First-principles data

Calculations on MgCuP (P4/nmm, no. 129) with GGA-PBEsol (remark: without LO-TO splitting) yield a maximum zone-center phonon frequency (no LO-TO splitting) of 343 1/cm.

Calculations on Ta2Ir5RuGe4 (I4/mmm, no. 139) with GGA-PBEsol (remark: without LO-TO splitting) yield a maximum zone-center phonon frequency (no LO-TO splitting) of 256 1/cm.

With MACE-MPA-0 (machine-learned potential), we obtain for In2CoNiBi2 (R3m, no. 160) (remark: without LO-TO splitting) a maximum zone-center phonon frequency (no LO-TO splitting) of 155 1/cm.

Calculations on Zr2ZnAl (Pmmm, no. 47) with HSE12 (remark: without LO-TO splitting) yield a maximum zone-center phonon frequency (no LO-TO splitting) of 279 1/cm.

Calculations on Al3N2As (I-4m2, no. 119) (+1.5% biaxial (001) strain at constant perpendicular cell length) with r²SCAN (remark: without LO-TO splitting) yield a maximum zone-center phonon frequency (no LO-TO splitting) of 621 1/cm.

With MACE-MPA-0 (machine-learned potential), we obtain for TiTa2W5 (Pm, no. 6) (remark: without LO-TO splitting) a maximum zone-center phonon frequency (no LO-TO splitting) of 259 1/cm.

Calculations on sodium chromate (R-3, no. 148) ((0001) biaxial strain, ε = -0.5%) with r²SCAN (remark: without LO-TO splitting) yield a maximum zone-center phonon frequency (no LO-TO splitting) of 973 1/cm.

Calculations on PdCdIn4 (P4/mmm) with r²SCAN (remark: without LO-TO splitting) yield a maximum zone-center phonon frequency (no LO-TO splitting) of 159 1/cm.

With GGA-PBEsol, we obtain for Mn3Al5 (P4/mmm) (remark: without LO-TO splitting) a maximum zone-center phonon frequency (no LO-TO splitting) of 400 1/cm.

Calculations on C6F4S4 (P21/c) with r²SCAN+D3(BJ) (remark: without LO-TO splitting) yield a maximum zone-center phonon frequency (no LO-TO splitting) of 1717 1/cm.

Calculations on BaIn6Pb2 (P4/mmm, no. 123) with HSE (remark: without LO-TO splitting) yield a maximum zone-center phonon frequency (no LO-TO splitting) of 109 1/cm.

With GGA-PBEsol, we obtain for Ta2Nb3Hg (Cmmm) (remark: without LO-TO splitting) a maximum zone-center phonon frequency (no LO-TO splitting) of 219 1/cm.

With PET-OMat-S (machine-learned potential), we obtain for ZrMoSi (I4/mmm, no. 139) (remark: without LO-TO splitting) a maximum zone-center phonon frequency (no LO-TO splitting) of 356 1/cm.

Calculations on Ca3HfRh8 (P3m1) with MACE-MPA-0 (machine-learned potential) (remark: without LO-TO splitting) yield a maximum zone-center phonon frequency (no LO-TO splitting) of 247 1/cm.

With PET-OMat-S (machine-learned potential), we obtain for CaCr2In4 (I4/mmm) (remark: not the ground state; without LO-TO splitting) a maximum zone-center phonon frequency (no LO-TO splitting) of 218 1/cm.

Calculations on SrV10O15 (Cmce, no. 64) (ε_[010] = +1%, uniaxial) with MACE-MPA-0 (machine-learned potential) (remark: doubtful: it relaxed to a cell whose proportions differ from the given one's by over 8%; without LO-TO splitting) yield a maximum zone-center phonon frequency (no LO-TO splitting) of 534 1/cm.

Calculations on HfNb3Si2C6 (P3m1, no. 156) with PET-MAD-S 1.6 (machine-learned potential) (remark: without LO-TO splitting) yield a maximum zone-center phonon frequency (no LO-TO splitting) of 815 1/cm.

Experimentally, TiLaO3 (Pnma) has a highest zone-centre phonon of 655 cm⁻¹ (300 K, polarized micro-Raman). Calculations on cubic TiLaO3 with r²SCAN (remark: without LO-TO splitting) yield a maximum zone-center phonon frequency (no LO-TO splitting) of 633 1/cm.

Calculations on ScHfNi4Al2 (P-6m2, no. 187) with HSE (remark: without LO-TO splitting) yield a maximum zone-center phonon frequency (no LO-TO splitting) of 353 1/cm.

With PET-MAD-S 1.6+D3(BJ) (machine-learned potential), we obtain for C14H8N2 (P21) (remark: without LO-TO splitting) a maximum zone-center phonon frequency (no LO-TO splitting) of 3230 1/cm.

With HSE, we obtain for TaCo2Al5 (I4/mmm, no. 139) (remark: without LO-TO splitting) a maximum zone-center phonon frequency (no LO-TO splitting) of 401 1/cm.

With MACE-MPA-0 (machine-learned potential), we obtain for In5N4P (I-4m2) (remark: without LO-TO splitting) a maximum zone-center phonon frequency (no LO-TO splitting) of 502 1/cm.

Calculations on Cu2Sc3AlO8 (R-3m) with SevenNet-l3i5 (machine-learned potential) (remark: without LO-TO splitting) yield a maximum zone-center phonon frequency (no LO-TO splitting) of 590 1/cm.

With EAM (force field), we obtain for Co4Ni3Pd (P2/m, no. 10) (remark: without LO-TO splitting) a maximum zone-center phonon frequency (no LO-TO splitting) of 307 1/cm.

With LDA, we obtain for VNi3 (P63/mmc, no. 194) (remark: without LO-TO splitting) a maximum zone-center phonon frequency (no LO-TO splitting) of 316 1/cm.

Calculations on Mg2AgGaTe3Se (Cm, no. 8) with SevenNet-0 (machine-learned potential) (remark: without LO-TO splitting) yield a maximum zone-center phonon frequency (no LO-TO splitting) of 251 1/cm.

With MACE-MPA-0 (machine-learned potential), we obtain for Sr5BiPO2 (Cm) (remark: without LO-TO splitting) a maximum zone-center phonon frequency (no LO-TO splitting) of 320 1/cm.

Calculations on AuCu2Li (I-4m2, no. 119) with HSE (remark: without LO-TO splitting) yield a maximum zone-center phonon frequency (no LO-TO splitting) of 382 1/cm.

Calculations on TaSi4C5 (P3m1, no. 156) with GFN1-xTB (tight binding) (remark: without LO-TO splitting) yield a maximum zone-center phonon frequency (no LO-TO splitting) of 810 1/cm.

Calculations on MgMn2Zn3S2Se4 (Cm) with PET-OMat-S+D3(BJ) (machine-learned potential) (remark: without LO-TO splitting) yield a maximum zone-center phonon frequency (no LO-TO splitting) of 348 1/cm.

Calculations on dibarium trisilicate (P21, no. 4) ((001) biaxial strain, ε = -1.5%) with r²SCAN+D3(BJ)-ATM (remark: without LO-TO splitting) yield a maximum zone-center phonon frequency (no LO-TO splitting) of 1170 1/cm.

With GGA-PBEsol, we obtain for YCuC (P42/mmc, no. 131) (remark: without LO-TO splitting) a maximum zone-center phonon frequency (no LO-TO splitting) of 756 1/cm.